Simulation summary

| formula | symmetry | system | method | remark | result | measured |
|---|---|---|---|---|---|---|
| ordered Hf₀.₂₅Zr₀.₇₅O₂ | P4̄m2, no. 115 | - | PW91 | - | CBM effective mass 0.87 m_e | - |
| beta-Sn | I4₁/amd, no. 141 | at a pressure of 1 GPa | PET-OMat-S (machine-learned potential) | - | mean atomic volume 27.8 A^3/atom | Sn (I41/amd) at ambient pressure: volume 27.05 Å³/atom (diffraction) |
| Li₂TiMoO₆ | R3, no. 146 | - | PET-OMAD-S+D3(BJ) (machine-learned potential) | - | compression modulus 123 GPa | - |
| MoSSe | - | 2D form, biaxial strain ε∥ = -1% | HSE06@PBE | - | calculated direct band gap 2.267 eV | - |
| B1 CaTe | - | uniaxial strain ∥ [001]: -1% | PET-MAD-S 1.6 (machine-learned potential) | without LO-TO splitting | top zone-centre optical mode 169 1/cm | - |
| CsCl-type CoSi | - | - | GGA-PBEsol | - | unit-cell edge length a 2.752 Å; calculated density 6.934 g/cc; mean nearest-neighbour (NN) spacing 2.383 Å | CoSi (FeSi type, P213): density 6.592 g/cm³ (X-ray) |
| GaAl₃P₂Sb₂ | P4̄m2, no. 115 | - | r²SCAN+D3(BJ) | - | CBM effective mass 0.40 m_e | - |
| Li₄GdCu₅Cd₂ | P4/mbm, no. 127 | - | PBE+U | - | unit-cell edge length a 8.673 Å; lattice constant c 5.119 Å | - |